Calculated properties

Formula & Space group & System & Functional & Remark & Result & experimental value \\
\hline
ScCu3O3 & C222_1, no. 20 & - & r2SCAN & - & net magnetic moment 0.00 μB/atom & - \\
Bi2Zr2O7 & Fd-3m & - & HSE06 & - & calculated band gap 4.03 eV & Bi2Zr2O7 (defect fluorite, Fm-3m): band gap 2.27 eV (powder, UV-Vis-NIR diffuse reflectance) \\
Co2Fe2ZrMg & Imm2, no. 44 & - & r2SCAN & - & density 6.83 g/cm³; energy above competing phases 55 meV/atom; cohesive energy 4.51 eV/atom; states at Fermi level 0.61 per eV per atom & - \\
Ti2MgO4 & R3m, no. 160 & - & r2SCAN & - & volume 10.9 Å³/atom & - \\
Re2Fe2CaSr3O11 & P4/mmm, no. 123 & - & r2SCAN+U & - & density 6.81 g/cm³; energy above competing phases 71 meV/atom; states at Fermi level 0.45 per eV per atom & - \\
zinc indium sulfide (ZnIn2S4) & I-4, no. 82 & - & r2SCAN & - & shear modulus 21 GPa; Young's modulus 53 GPa & - \\
AlFeO3 & C2/m, no. 12 & - & LDA+U & - & twist of the spin spiral, by the generalised Bloch theorem 327 ° per nm & - \\
La2Ti2O3Te2 & I4/mmm & - & r2SCAN+U & - & largest atomic moment 1.12 μB; magnetisation 0.00 T; lead of parallel spins over the best other order -289 meV per magnetic atom & - \\
Ni2Y2S5 & Immm, no. 71 & - & r2SCAN+rVV10 & - & largest atomic moment 1.10 μB; magnetisation 0.00 T; size of the spin polarisation at Fermi level 0.00 %; lead of parallel spins over the best other order -17 meV per magnetic atom & - \\
RhSbSe3 & Pnma, no. 62 & - & vdW-DF3-opt2 & - & net magnetic moment 0.00 μB/atom & - \\
Rh4SbTe3 & P6_3/mmc, no. 194 & - & r2SCAN & - & formation energy -0.38 eV/atom & - \\
Y2RuO6 & P-3m1 & - & r2SCAN & the magnetic order is undecided & net magnetic moment 0.22 μB/atom & - \\
HSi2O3F3(0001) surface & P3, no. 143 & - & r2SCAN & - & surface energy 0.19 J/m2 & - \\
SiP2O7 & P21 & - & HSE06 & - & calculated band gap 7.96 eV & - \\
Cu2NaO2 & Pnma, no. 62 & - & r2SCAN & - & density 5.11 g/cm³; energy above competing phases -31 meV/atom; cohesive energy 3.91 eV/atom & - \\
yttrium disulfide (YS2) & P2_1/c, no. 14 & - & derived from DFT (r2SCAN) & - & band gap of the r2SCAN run from which G0W0 starts 2.60 eV & - \\
V4SbTe3 & P63/mmc & - & LDA, by the generalised Bloch theorem & - & gain of a spin spiral over the lowest collinear order, by the generalised Bloch theorem 0.0 meV per magnetic atom & - \\
OsSe2 & Pa-3 & (111) surface & r2SCAN+rVV10 & - & work function 5.41 eV & - \\
Pd2V & C2/c, no. 15 & - & r2SCAN & - & shear modulus 63 GPa; Young's modulus 169 GPa & - \\
VMg2Se4F & C2/m, no. 12 & - & r2SCAN+rVV10 & - & volume 18.8 Å³/atom & - \\
PdMg2Ca & Cmcm, no. 63 & - & r2SCAN & - & shear modulus 20 GPa; Young's modulus 52 GPa & - \\
Al3BiTe3 & R-3m, no. 166 & - & r2SCAN+rVV10 & - & formation energy -0.35 eV/atom & - \\
VRuO5 & P2/c, no. 13 & - & r2SCAN+rVV10 & - & net magnetic moment 0.00 μB/atom & - \\
W2Tl2O7(101) surface & P-1, no. 2 & - & r2SCAN & - & surface energy 0.17 J/m2 & - \\